First-principles data

Calculations on CsRbLiInH6 in P3m1 (-0.8% biaxial strain in the (0001) plane) with r²SCAN yield an atomic volume of 16.9 Å3/atom.
With MACE-MPA-0 (machine-learned potential), we obtain for Sr2NiAl2Ga in P-6m2, hexagonal an atomic volume of 25.5 Å3/atom.
With r2SCAN+D4, we obtain for Mg2CdI6 in C2/m, monoclinic an atomic volume of 35.6 Å3/atom.
With GGA-PBEsol, we obtain for Ga6AlSb7 in R3m an atomic volume of 28.6 Å3/atom.
With HSE, we obtain for Hf2ZrN in C2, monoclinic an atomic volume of 17.7 Å3/atom.
With GGA-PBEsol, we obtain for half-Heusler CuMgBi in F-43m (at 3 GPa) an atomic volume of 20.3 Å3/atom.
With PET-OMAD-S (machine-learned potential), we obtain for SiGe9 in I-4m2 (+1.6% uniaxial strain along [110]) an atomic volume of 22.6 Å3/atom.
Calculations on chalcopyrite ZnSiP2 in I-42d (at 2.5 GPa) with MACE-MPA-0 (machine-learned potential) yield an atomic volume of 19.1 Å3/atom.
When unstrained YSi2 (P6/mmm) is measured, the volume is 17.53 Å³/atom (diffraction). Calculations on ThSi2-type YSi2 in I41/amd (+1.5% uniaxial strain along [100]) with HSE yield an atomic volume of 19.1 Å3/atom.
Calculations on Sr2CaAl3 in P4/mmm, tetragonal with SevenNet-0 (machine-learned potential) yield an atomic volume of 29.5 Å3/atom.
Experiment gives CaCO3 (R-3c) at ambient pressure a volume of 12.14 Å³/atom (diffraction). With GGA-PBEsol, we obtain for calcite CaCO3 in R-3c (at 16 GPa) an atomic volume of 10.4 Å3/atom.
With GGA-PBEsol, we obtain for CaPbTi2O6 in P4mm, tetragonal an atomic volume of 12.1 Å3/atom.
With r²SCAN, we obtain for Fe6ZnSi in P4/mmm, tetragonal an atomic volume of 11.7 Å3/atom.
With GGA-PBEsol, we obtain for Ge2Sn5C in Amm2 an atomic volume of 26.8 Å3/atom.
Calculations on Ti2SSe2Te in P3m1, trigonal with DFT-LDA yield an atomic volume of 20.4 Å3/atom.
Calculations on IrB (iridium monoboride) in Cmcm, orthorhombic with DFT-LDA yield an atomic volume of 10.1 Å3/atom.